Simulation summary

C24H16 (space group P21), at 2 GPa | rVV10 | lowest ω_opt(Γ) (< 0 if imaginary) 32.74 cm⁻¹
CsSrCO3F (space group P-6m2), -3% biaxial strain in the (11-20) plane | DFT-HSE06 (remark: doubtful) | harmonic mean of the directional hole effective masses 2.140 mₑ
WPd5Te (space group P4/mmm) | DFT-r2SCAN | ρ 11.53 g/cm3 | average nearest-neighbor distance 2.753 angstrom | unit-cell parameter a 3.906 angstrom | c lattice constant 7.964 angstrom | ⟨d_NN⟩ (W site, 12-fold coordination) 2.746 angstrom
MgZnS2 (space group P1), P1 order | PET-OMAD-S (machine-learned potential) | energy difference ΔE with respect to the Cm ordered configuration 2.628 meV atom⁻¹
MoCo2Al (space group Fm-3m), spins up-down-up-down | DFT-PBEsol | net magnetic moment μ 0.0 μ_B/atom
rocksalt YSe (space group Fm-3m), +1.6% uniaxial strain along [001] | PBEsol+SOC | theoretical bandgap 0.0 eV; vs experiment: unstrained YSe (Fm-3m): band gap = 0 eV (a metal, no gap)
UGe2 (space group Cmmm), +4.5% biaxial strain in the (100) plane, other dimensions held | DFT-r2SCAN | density of states within about 0.2 eV of the Fermi energy 0.979 states/eV per atom | spin polarization near the Fermi level 45.78 % | largest local magnetic moment (spin contribution) 2.205 μ_B; vs experiment: unstrained UGe2 (Cmmm): ordered moment = 1.42 μB (for U)
Au2AgSn4 (space group R-3m), at 3 GPa | DFT-r2SCAN | relative volume change -3.562 %